Calculated properties

When the iron germanide Fe₃Ge (space group Fm3̄m) is calculated with WC, the magnetization M is 1.28 μB per atom. When Fe3Ge (Fm-3m) is measured, the saturation moment per atom is 1.323 μB (saturation magnetisation).
We ran HSE12s on manganese disulfide (space group P3̄m1) (under biaxial strain of +3.6% in the (0001) plane) and found that its magnetization M is 1.00 μB per atom.
When the niobium vanadium bromide NbVBr₆ (space group Fm3̄m) (at a pressure of 3 GPa) is calculated with TM, the magnetization M is 0.25 μB per atom.
When CuMn₃Ag₂ intermetallic (space group Pm) is calculated with HSE06, the magnetization M is 0.68 μB per atom.
We ran TM on NiO (space group R-3m) (+0.75% uniaxial strain along [1-100]) and found that its magnetization M is 0.00 μB per atom.
We ran LDA on Hf3Co4Al (space group R-3m) (on the lattice of Hf3Ru4Al) and found that its magnetization M is 0.24 μB per atom.
When Mn3WO6 (space group R-3) (-0.5% uniaxial strain along [11-20]) is calculated with rSCAN (remark: not the ground state), the magnetization M is 1.50 μB per atom.
We ran PBEsol on Fe₅CoRh₂ intermetallic (space group P4/mmm) and found that its magnetization M is 2.22 μB per atom.